- TiWC (space group P3m1, No. 156): SevenNet-l3i5 (machine-learned potential) (remark: without LO-TO splitting) highest Γ-point phonon frequency 561 1/cm
- Bi2Te3 (bismuth(III) telluride) (space group R-3m, No. 166): PBE+D3(BJ) (remark: without LO-TO splitting) highest Γ-point phonon frequency 141 1/cm [measured: highest zone-centre phonon = 134 cm⁻¹ (tetradymite, Raman spectroscopy)]
- ZrW2MoN4 (space group P2/m): PET-OMAD-S (machine-learned potential) (remark: without LO-TO splitting) highest Γ-point phonon frequency 607 1/cm
- Sb4SeTe5 (space group P1, No. 1): PET-OMat-S+D3(BJ) (machine-learned potential) (remark: without LO-TO splitting) highest Γ-point phonon frequency 164 1/cm
- In2GaAlAs4 (space group Pmm2), on the lattice of In2GaAlSb4: GGA-PBEsol (remark: without LO-TO splitting) highest Γ-point phonon frequency 256 1/cm
- Zn2SSe (space group P3m1, No. 156), ε_biax = -1.2% in the (0001) plane: GGA-PBEsol (remark: without LO-TO splitting) highest Γ-point phonon frequency 337 1/cm
- ZrMoO6 (space group Pmm2): PET-OMAD-S (machine-learned potential) (remark: without LO-TO splitting) highest Γ-point phonon frequency 825 1/cm
- Cd2SnGeO6 (space group R3, No. 146): MACE-MPA-0 (machine-learned potential) (remark: without LO-TO splitting) highest Γ-point phonon frequency 675 1/cm
- PbCaO2 (space group Pmma, No. 51): MACE-MPA-0 (machine-learned potential) (remark: without LO-TO splitting) highest Γ-point phonon frequency 295 1/cm
- KBiF4 (space group Cmmm, No. 65): GGA-PBEsol (remark: without LO-TO splitting) highest Γ-point phonon frequency 441 1/cm
- Ge3S2Se (space group Immm, No. 71): MACE-MPA-0 (machine-learned potential) (remark: without LO-TO splitting) highest Γ-point phonon frequency 194 1/cm
- PtCu2O4 (space group I41/a, No. 88): PET-MAD-S 1.6 (machine-learned potential) (remark: without LO-TO splitting) highest Γ-point phonon frequency 647 1/cm
- 1T-PtSe2 (space group P-3m1): optB88-vdW (remark: doubtful: it relaxed to a cell whose proportions differ from the given one's by over 8%; without LO-TO splitting) highest Γ-point phonon frequency 216 1/cm
- TiSiO4 (titanium orthosilicate) (space group Cmmm, No. 65), ε_biax = +0.5% in the (010) plane: rigid-ion Morse (force field) (remark: without LO-TO splitting) highest Γ-point phonon frequency 945 1/cm
- EuAg3 (space group Fm-3m): PET-OMat-S (machine-learned potential) (remark: without LO-TO splitting) highest Γ-point phonon frequency 120 1/cm
- Mg2CuGe (space group F-43m, No. 216): GGA-PBE (remark: without LO-TO splitting) highest Γ-point phonon frequency 265 1/cm